Calculated properties

HSE06 run on C15 TiCr2, titanium-site niobium, 1 of 8 replaced finished: DOS within ~0.4 eV of E_F = 0.383 states/eV per atom
SG4 run on orthorhombic copper germanium selenide, selenium-site chlorine (next to 3 Cu and 1 Ge), 1 of 15 replaced finished: DOS within ~0.4 eV of E_F = 0.291 states/eV per atom
r2SCAN run on Zr4Nb2C3N3 [C2/m], neutral C-on-N antisite (site 1 of 2), 36-atom cell finished: DOS within ~0.4 eV of E_F = 0.262 states/eV per atom
HSE06 run on Sc2CrC2 [C2/m] finished: DOS within ~0.4 eV of E_F = 0.410 states/eV per atom
LDA run on Ba2SrAu3O6 [C2/m] finished: DOS within ~0.4 eV of E_F = 1.097 states/eV per atom
HSE06 run on In8N3As5 [I-4m2], arsenic-site tellurium (site 2 of 2), 1 of 10 replaced finished: DOS within ~0.4 eV of E_F = 0.075 states/eV per atom
r²SCAN+D3(BJ)-ATM run on Pd7AgSe2 [I4/mmm] finished: DOS within ~0.4 eV of E_F = 0.611 states/eV per atom
SOGGA run on Ni6AgS8 [R-3] finished: DOS within ~0.4 eV of E_F = 0.584 states/eV per atom
HSE06 run on Ru2Al3 [I4/mmm], aluminum-site chromium (next to 6 Al and 8 Ru), 1 of 15 replaced finished: DOS within ~0.4 eV of E_F = 0.225 states/eV per atom, spin polarisation in the vicinity of the Fermi level = 3.03 %, M_tot per cell = 3.17 μ_B, largest on-site spin moment = 3.018 μ_B
WC run on MgGa5 [R32] (remark: doubtful) finished: DOS within ~0.4 eV of E_F = 0.348 states/eV per atom
HSE06 run on CaPd6Bi [P4/mmm], calcium-site zirconium, 1 of 4 replaced finished: DOS within ~0.4 eV of E_F = 0.248 states/eV per atom
HSE06 run on NbAu2 [P6/mmm], gold-site germanium, 1 of 18 replaced finished: DOS within ~0.4 eV of E_F = 0.402 states/eV per atom
r2SCAN run on Pt6CuSb [Fm-3m], antimony-site indium, 1 of 4 replaced finished: DOS within ~0.4 eV of E_F = 0.734 states/eV per atom
r2SCAN run on Nb3MoN4 [Amm2], C substituting for N (next to 1 Mo and 5 Nb), 8.33% C finished: DOS within ~0.4 eV of E_F = 0.188 states/eV per atom
LDA run on CaAl2Si2 [P63/mmc], As substituting for Si, 1 in 12 finished: DOS within ~0.4 eV of E_F = 0.189 states/eV per atom
r2SCAN run on WAl5 [P6322], tungsten-site tin, 1 of 8 replaced finished: DOS within ~0.4 eV of E_F = 0.295 states/eV per atom
r2SCAN run on Y2PtGa8 [P4/mmm], neutral C interstitial, 44-atom cell finished: DOS within ~0.4 eV of E_F = 0.306 states/eV per atom
r2SCAN run on lead(IV) oxide (PbO2) [Pnma] finished: DOS within ~0.4 eV of E_F = 0.554 states/eV per atom
PBEsol run on Be3Nb [R-3m], niobium-site tungsten (16-fold site), 1 of 12 replaced (remark: doubtful: the average over energy may be far from the value at the Fermi level itself, and can even change the other way) finished: DOS within ~0.4 eV of E_F = 0.315 states/eV per atom
WC run on fct CoPt finished: DOS within ~0.4 eV of E_F = 1.179 states/eV per atom, spin polarisation in the vicinity of the Fermi level = -54.45 %, largest on-site spin moment = 1.833 μ_B; vs measured: ordered moment = 1.7 μB (for Co, on a powder)
LDA run on Sc3Hf [Pmmn] finished: DOS within ~0.4 eV of E_F = 1.545 states/eV per atom
rVV10 run on Nb2MoSe2Te4 [P3m1], P substituting for Se (site 2 of 2), 25% P finished: DOS within ~0.4 eV of E_F = 0.628 states/eV per atom
HSE12 run on Hf2Ti3N4 [P-3m1], nitrogen-site phosphorus (site 2 of 2), 1 of 16 replaced finished: DOS within ~0.4 eV of E_F = 0.245 states/eV per atom
PBEsol run on HfNiGe2 [P4/nmm], neutral Ge interstitial, 32-atom cell finished: DOS within ~0.4 eV of E_F = 0.561 states/eV per atom
r2SCAN run on CrZrCN [R3m] (remark: not the ground state) finished: DOS within ~0.4 eV of E_F = 0.281 states/eV per atom, spin polarisation in the vicinity of the Fermi level = 60.06 %, largest on-site spin moment = 2.518 μ_B
PBEsol run on Ru9Ir7 [P3m1] finished: DOS within ~0.4 eV of E_F = 0.907 states/eV per atom
HSE06 run on Nb3Rh [Pm-3n], W substituting for Nb, 16.7% W finished: DOS within ~0.4 eV of E_F = 0.637 states/eV per atom
PBEsol run on BaCo6As4 [I4/mmm] (remark: doubtful: it relaxed to a cell whose proportions differ from the given one's by over 8%) finished: DOS within ~0.4 eV of E_F = 0.683 states/eV per atom
PBEsol run on La2Ni2O5 [C2/c] (remark: doubtful: the moment doesn't fit the electron count, so bands are partly filled on this k-mesh) finished: DOS within ~0.4 eV of E_F = 0.249 states/eV per atom, spin polarisation in the vicinity of the Fermi level = -39.99 %, largest on-site spin moment = 0.990 μ_B
r²SCAN+SOC run on La3GeSe2 [C2/m], germanium-site antimony, 1 of 5 replaced finished: DOS within ~0.4 eV of E_F = 0.383 states/eV per atom
HSE06 run on Ca2Au3Sn2 [C2/m] finished: DOS within ~0.4 eV of E_F = 0.266 states/eV per atom
PBEsol run on Mg3RhPt2 [P-3m1], magnesium-site zinc (next to 4 Pt and 4 Rh), 1 of 24 replaced finished: DOS within ~0.4 eV of E_F = 0.244 states/eV per atom